RhFe₄Ti₅ [#123]; PBEsol (remark: doubtful); spin polarisation near the Fermi level 19.99 %; maximum atom-resolved spin moment 0.281 μ_B
Zn2TiO4 [Fd-3m], neutral Ti vacancy, 28-atom cell, from the pure elements; r²SCAN; defect formation energy 14.47 eV
ordered Ge₂.₅Si₂.₅C [#1], As replacing Si (site 5 of 5), 1 out of 10; LDA; density of states within about 0.4 eV of the Fermi energy 0.183 states/eV per atom
Fe₃Ge [#221]; HSE06; density of states within about 0.4 eV of the Fermi energy 0.386 states/eV per atom; spin polarisation near the Fermi level -41.86 %; maximum atom-resolved spin moment 3.018 μ_B [lab value: ordered moment 2.2 μB (for Fe, magnetization and Mossbauer spectroscopy)]
BeZnTe2 [P-4m2], neutral Be vacancy, 32-atom cell; HSE06; calculated energy gap between occupied and unoccupied states 0.000 eV
Cu₂AgAu₂Pd₂ [#12], (001) surface plane, 11.8 Å thick film; HSE06; density of states within about 0.2 eV of the Fermi energy 0.224 states/eV per atom
Ba₄SbTe₂Cl [#139], (100) surface plane, 13.7 Å thick film; MACE-MPA-0 (machine-learned potential); surface energy γ 0.25 J m⁻²
MgYCu2 [Fm-3m], Pd substituting for Cu, 12.5% Pd; r²SCAN; density of states within about 0.4 eV of the Fermi energy 0.600 states/eV per atom
FeCsS₂O₈ [#147], neutral O vacancy (2-fold site), 36-atom host supercell; PBEsol+DMFT (remark: not the ground state); long-time d-shell moment in the paramagnet (maximum over sites) 4.732 μ_B; largest instantaneous d-shell moment m_inst 4.757 μ_B
NiNa₂H₄ [#139], neutral Na vacancy, 35-atom host supercell; mBEEF; density of states within about 0.4 eV of the Fermi energy 0.138 states/eV per atom
Pd₃IrNb₄Si₄ [#6], Zr replacing Nb (site 3 of 4), 1 out of 8; HSE06; density of states within about 0.4 eV of the Fermi energy 0.379 states/eV per atom
Ag₂SiS₃ [#36], Fe replacing Si, 1 out of 6; r²SCAN+rVV10; substitutional energy 1.38 eV
Ni2In3Sn [Pn-3m]; HSE06; shear modulus (VRH average) 46.57 GPa; Hill Young's modulus E_H 119.6 GPa; maximum zone-centre vibrational frequency of the computational cell 195.2 cm-1; Poisson's ratio (Hill) 0.284; v_L (polycrystal) 4.330 km s⁻¹; transverse elastic wave velocity in the polycrystal 2.379 km s⁻¹
VZr₆Sb₂ [#157], In replacing Sb, 1 out of 6; HSE03; density of states within about 0.4 eV of the Fermi energy 0.708 states/eV per atom
AlB2-type YB2 [P6/mmm], F substituting for B, 1 in 36; r²SCAN+SOC; density of states within about 0.4 eV of the Fermi energy 0.301 states/eV per atom
lithium chromium pyrophosphate [#4]; LDA; maximum atom-resolved spin moment 2.780 μ_B